{"formula": "Heusler GdPd₂In", "case": "+2% biaxial strain in the (001) plane", "xc": "optB88-vdW+U", "electronic DOS in a window of about ±0.2 eV centered on the Fermi energy [states/eV per atom]": 0.591, "⟨v_F⟩ [10⁵ m/s]": 6.120, "spin polarization near the Fermi level [%]": 3.20, "maximum local spin moment [Bohr magnetons]": 6.914, "E_strained − E_unstrained [meV atom⁻¹]": 4.529, "average of the two in-plane principal stresses (tension taken as positive) [GPa]": 1.999}
{"formula": "CsBaF3", "sg": "R3c", "xc": "PET-MAD-S 1.6 (machine-learned potential)", "bulk modulus B [GPa]": 30}
{"formula": "RhScBr₆", "sg": "No. 5", "xc": "DFT (LDA)", "remark": "doubtful: it includes the strain energy of another functional's geometry", "ΔH_f [eV atom⁻¹]": -1.39}
{"formula": "KSr₂Ca₃", "sg": "No. 123", "xc": "PBEsol+D3(BJ)", "atomic volume [Å³ per atom]": 45.3}
{"formula": "fluorite-type AuAl₂", "case": "-1.2% biaxial strain in the (001) plane", "xc": "SevenNet-l3i5 (machine-learned potential)", "atomic volume [Å³ per atom]": 18.5, "experiment": "unstrained AuAl2 (Fm-3m): volume 18.00 Å³/atom (diffraction)"}
{"formula": "rock-salt YS", "xc": "DFT (LDA)", "electronic DOS in a window of about ±0.4 eV centered on the Fermi energy [states/eV per atom]": 0.409, "Hill shear modulus [GPa]": 49.38, "VRH-averaged elastic modulus E [GPa]": 129.0, "C11 [GPa]": 284.3, "C12 [GPa]": 24.56, "C44 [GPa]": 22.34, "experiment": "shear modulus 48.9 GPa (from the elastic constants, on a single crystal), Young's modulus 125.5 GPa (single crystal, isotropic average of ultrasonic single-crystal elastic constants), C11 250 GPa, C12 20 GPa, C44 30 GPa"}
{"formula": "Ti₂GaAl₃", "sg": "No. 166", "xc": "DFT-r2SCAN", "mass density [g cm⁻³]": 4.368, "average nearest-neighbor distance [angstrom]": 2.685, "unit-cell parameter a [angstrom]": 5.120, "c-axis length [angstrom]": 12.38, "mean bond length between the Ti site and its 16 nearest neighbours [angstrom]": 3.022}
{"formula": "Sc₃Ga", "sg": "No. 221", "xc": "TPSS", "atomic volume [Å³ per atom]": 20.6}